| compound | symmetry | case | method | remark | result | experiment |
|---|---|---|---|---|---|---|
| VAl | P21/m | - | r2SCAN meta-GGA | - | V-site bond length averaged over the 12 nearest neighbours 2.717 Å | - |
| chalcopyrite lithium gallium diselenide | - | - | DFT-LDA | - | volume 22.4 Å^3/atom | LiGaSe2 (Pna21): volume = 22.98 Å³/atom (diffraction) |
| K2Cu2SSe | Amm2 | - | GGA-PBEsol | - | total (electronic + ionic) dielectric constant 8.9 | - |
| Zr₂Co₂FeNi | C2/m, No. 12 | - | DFT-LDA | - | electronic DOS in a window of about ±0.2 eV centered on the Fermi energy 1.010 states/eV per atom; spin polarization ratio near the Fermi energy -23.30 %; largest on-site spin moment 1.782 Bohr magnetons | - |
| 9R-zinc monosulfide | R3m, No. 160 | - | DFT-LDA | - | volume 18.7 Å^3/atom | ZnS (10-layer polytype, P63mc): volume = 19.76 Å³/atom (diffraction) |
| Y2ScCu3O6 | C2/m | - | HLE17 | - | electron effective mass 0.88 m₀ | - |
| Rb₂AgAlCl₆ | Fm3̄m, No. 225 | - | r2SCAN meta-GGA | - | unit-cell parameter a 10.09 Å; mass density 3.350 g/cm^3; mean nearest-neighbor separation 2.622 Å | - |
| BaCdCu₂Zn | F222, No. 22 | - | BEEF-vdW | - | electronic DOS in a window of about ±0.4 eV centered on the Fermi energy 0.519 states/eV per atom | - |
| ScSnIO₆ | P312, No. 149 | (0001)-plane biaxial strain: +2.4% | r2SCAN meta-GGA | - | lowest zone-center optical phonon frequency (negative if imaginary) 35.24 cm-1; ε∞ (isotropic average) 5.013; long-wavelength index of refraction (isotropic average) 2.239 | - |
| RhGa₂In | I4̄m2, No. 119 | - | GGA-PBEsol | without LO-TO splitting | highest-frequency Γ mode without LO–TO splitting 183 cm-1 | - |
| Y₂ZnGe₃ | P6̄m2, No. 187 | - | PET-OMAD-S (machine-learned potential) | - | ΔHf -0.66 eV/atom | - |
| selenious anhydride | Aea2, No. 41 | - | RPA@r2SCAN | - | ΔHf -0.62 eV/atom | SeO2 (tetragonal, P42/mbc): formation enthalpy = -225.4 kJ/mol (298.15 K) |
| silver sesquioxide | Fdd2, No. 43 | +3% axial strain in the [001] direction | vdW-DF2 | - | volume 14.2 Å^3/atom | unstrained Ag2O3 (Fdd2): volume = 12.36 Å³/atom (diffraction) |
| BaEu4La | P4/mmm | - | HSE06 hybrid DFT | - | computed Eg 0.00 eV | - |
| ScHf₃O₂S₂ | P3m1, No. 156 | - | HSE12s | - | computed Eg 0.00 eV | - |
| TiHf₂V | F4̄3m, No. 216 | - | r2SCAN meta-GGA | doubtful | electronic DOS in a window of about ±0.2 eV centered on the Fermi energy 0.690 states/eV per atom; average Fermi velocity 3.450 10⁵ m/s; spin polarization ratio near the Fermi energy -46.84 %; largest on-site spin moment 2.608 Bohr magnetons; direction-averaged Drude plasma frequency 3.531 eV; orientationally averaged ρλ figure of merit 15.58 10⁻¹⁶ Ω m² | - |
| Mg₃Y₃ZnSi₂ | P6̄2m, No. 189 | - | DFT-LDA | doubtful: it includes the strain energy of another functional's geometry | ΔHf -0.55 eV/atom | - |
| Ni₂InAuSn₂ | P4̄m2, No. 115 | - | SevenNet-l3i5 (machine-learned potential) | without LO-TO splitting | highest-frequency Γ mode without LO–TO splitting 183 cm-1 | - |
| BaEu₄Na | P4/mmm, No. 123 | - | PET-OMat-S (machine-learned potential) | - | Voigt–Reuss–Hill shear modulus 5.59 GPa; E_Hill 14.51 GPa; second-order elastic constant C11 23.48 GPa; second-order elastic constant C12 0.98 GPa; second-order elastic constant C13 10.93 GPa; second-order elastic constant C33 15.06 GPa | - |
| C11b HfPd₂ | - | - | GGA-PBEsol | - | volume 16.5 Å^3/atom | - |
| BiGaO₂S | P4mm, No. 99 | - | DFT-LDA | - | incompressibility 115 GPa | - |
| CsAuAlF₆ | C2, No. 5 | - | SevenNet-0 (machine-learned potential) | - | volume 19.7 Å^3/atom | - |
| KRbMg₃GeP₄ | P2, No. 3 | +1.2% axial strain in the [001] direction | RS-DDH | - | computed lowest direct band-gap energy E_dir 2.271 eV | - |
| Mg₂AgInSe₄ | I4̄2m, No. 121 | - | optB86b-vdW | doubtful: it includes the strain energy of another functional's geometry | ΔHf -0.81 eV/atom | - |
| Co₂FeSn₃ | Cmmm, No. 65 | - | GGA-PBEsol | not the ground state | lowest zone-center optical phonon frequency (negative if imaginary) 90.95 cm-1 | - |
| Ga₂AlB₂N₅ | Cm, No. 8 | - | r2SCAN meta-GGA | doubtful | hole effective mass (harmonic mean over directions) 0.797 m₀ | - |
| ScCu₄Zn | F4̄3m, No. 216 | - | HSE06 hybrid DFT | - | ΔHf -0.22 eV/atom | - |
| CaLu2S3 | P-3m1 | - | HSE06 hybrid DFT | - | computed Eg 0.00 eV | - |
| WTlOIBr3 | Cm | - | optB86b-vdW | - | computed Eg 0.00 eV | - |
| ZrNb2C | Cmmm | - | vdW-DF-cx | doubtful: it includes the strain energy of another functional's geometry | ΔHf -0.43 eV/atom | - |
| LaIr2B2C | I4/mmm | - | HSE06 hybrid DFT | without LO-TO splitting | highest-frequency Γ mode without LO–TO splitting 1198 cm-1 | - |
| Ca₃Al₄Zn₂ | P6̄2m, No. 189 | - | HISS | - | computed Eg 0.00 eV | - |